DFT results

Ge3TeSe2 (P-3m1) was studied in r2SCAN+rVV10, where its V/N equals 25.3 Å3/atom. Experiment gives Rb2PdF6 (Fm-3m) a volume of 17.48 Å³/atom (diffraction). Rb2PdF6 (Fm-3m) was studied in DFT-r2SCAN, where its V/N equals 17.3 Å3/atom. Measurements on Li2SnSe3 (Cc) find a volume of 25.08 Å³/atom (173 K, diffraction). Li$_2$SnSe$_3$ (No. 9) was studied in DFT-r2SCAN, where its V/N equals 25.8 Å3/atom. Y$_3$ZrO$_6$ (No. 148) was studied in r2SCAN+rVV10, where its V/N equals 14.4 Å3/atom. Within DFT-r2SCAN, Pr$_2$C$_2$H (No. 11) is found to have a V/N of 17.4 Å3/atom. Within DFT-r2SCAN, AgZnGaTe3 (C2221) is found to have a V/N of 29.9 Å3/atom. KCuHfS$_3$ (No. 63) was studied in DFT-r2SCAN, where its V/N equals 21.3 Å3/atom. Within DFT-r2SCAN, HfRu6P4 (P-6m2) is found to have a V/N of 13.6 Å3/atom.